YCo5 (P6/mmm): theory against experiment

Lattice constant a. Calculations give 4.829 Å with GGA-PBEsol and 4.912 Å with GGA-PBE. Measurements give 4.945 Å (CaCu5-type hexagonal, powder, 290 K, neutron diffraction), 4.94 Å (CaCu5 type), 4.935 Å (CaCu5 type) and 4.928 Å (CaCu5 type).

Volume. Calculations give 13.75 Å³/atom with GGA-PBE, 13.75 Å³/atom with r2SCAN meta-GGA, 13.7 Å³/atom with PET-OMat-S (machine-learned potential), 13.83 Å³/atom with MACE-MPA-0 (machine-learned potential), 13.85 Å³/atom with SevenNet-l3i5 (machine-learned potential), 12.79 Å³/atom with DFT-LDA, 13.11 Å³/atom with GGA-PBEsol, 13.07 Å³/atom with AM05 and 13.85 Å³/atom with SevenNet-0 (machine-learned potential). Measurements give 14.02 Å³/atom (diffraction).

Net moment. Calculations give 1.093 μB/atom with vdW-DF-C09, 1.178 μB/atom with RPBE, 1.317 μB/atom with r2SCAN meta-GGA, 1.093 μB/atom with DFT-LDA, 1.161 μB/atom with GGA-PBE, 1.139 μB/atom with GGA-PBEsol, 1.1 μB/atom with LDA (VWN), 1.146 μB/atom with WC, 1.16 μB/atom with revPBE, 1.135 μB/atom with AM05, 1.117 μB/atom with rev-vdW-DF2 and 1.296 μB/atom with SCAN. Experiment gives 1.35 μB (saturation moment per atom) and 1.367 μB (saturation moment per atom).